DFT results

Task: estimate the r2SCAN result for Sn$_3$Mg$_5$Sr in Cmcm.
Answer: energy of formation -0.34 eV/atom

Task: estimate the r2SCAN result for Pd3H2 in P-3m1.
Answer: energy of formation -0.06 eV/atom

Q: What does r2SCAN give for Zn$_2$SiO$_4$ (zinc orthosilicate) in I$\bar{4}$?
A: The energy of formation is -2.19 eV/atom.
In experiments on Zn2SiO4 (willemite, R-3), the formation enthalpy is -379.8 kcal/mol (298 K).

Q: What does r2SCAN give for ScNb3In2C2 in P3m1?
A: The energy of formation is -0.60 eV/atom.

Q: What does r2SCAN give for LiNaF$_2$ in R$\bar{3}$m?
A: The energy of formation is -3.02 eV/atom.

Task: estimate the r2SCAN result for RbNi2Se3 in R-3m.
Answer: energy of formation -0.65 eV/atom

Task: estimate the r2SCAN+rVV10 result for BaGaGeH in P3m1.
Answer: energy of formation -0.64 eV/atom

Task: estimate the PBEsol result for ZrGeO$_4$ (zirconium orthogermanate) in I4$_1$/amd.
Answer: energy of formation -2.61 eV/atom

Q: What does r2SCAN give for Rb4SrZnO4 in I222?
A: The energy of formation is -1.56 eV/atom.

Q: What does r2SCAN give for CuY$_2$O$_2$ in I4/mmm?
A: The energy of formation is -2.50 eV/atom.

Q: What does r2SCAN+rVV10 give for KHBr2 in P4/mbm?
A: The energy of formation is -1.13 eV/atom.

Task: estimate the r2SCAN+rVV10 result for AlCuLi$_2$ in P4$_2$/mmc.
Answer: energy of formation -0.09 eV/atom

Task: estimate the r2SCAN result for LaH2 in P-62m.
Answer: energy of formation -0.57 eV/atom
Experimentally, LaH2 (Fm-3m) has a formation enthalpy of -207.5 kJ/mol.

Task: estimate the r2SCAN result for Li7SbS6 in R3.
Answer: energy of formation -1.15 eV/atom

Task: estimate the r2SCAN result for InBe$_2$CuTe$_4$ in I$\bar{4}$.
Answer: energy of formation -0.40 eV/atom

Q: What does r2SCAN+U give for Li2CoF4 in I4/mmm?
A: The energy of formation is -2.78 eV/atom.

Task: estimate the r2SCAN result for BaAg2Te2 in C2/m.
Answer: energy of formation -0.91 eV/atom

Q: What does r2SCAN+rVV10 give for TlLi$_2$B$_2$ in R$\bar{3}$m?
A: The energy of formation is -0.15 eV/atom.

Q: What does r2SCAN give for NbAlK$_2$O$_5$ in P6$_3$/mmc?
A: The energy of formation is -2.77 eV/atom.

Task: estimate the r2SCAN result for ThLa$_2$ in P$\bar{3}$m1.
Answer: energy of formation 0.02 eV/atom

Q: What does r2SCAN+rVV10 give for PbC4O4 in I4/mcm?
A: The energy of formation is -0.74 eV/atom.

Task: estimate the r2SCAN+rVV10 result for V$_2$LiO$_6$H in P2/c.
Answer: energy of formation -2.26 eV/atom

Task: estimate the r2SCAN+rVV10 result for Li$_4$Ge$_4$Te$_3$Se$_3$ in Cm.
Answer: energy of formation -0.62 eV/atom

Task: estimate the r2SCAN+rVV10 result for AgCs$_4$Cl$_3$ in P4/mmm.
Answer: energy of formation -1.70 eV/atom